- wurtzite indium(III) phosphide, (11-20) face, t_film = 6.3 Å: HSE06@PBE calculated smallest direct gap 2.065 eV; vs measured: InP (P63mc): band gap = 1.42 eV (nanostructure, 300 K, photoluminescence)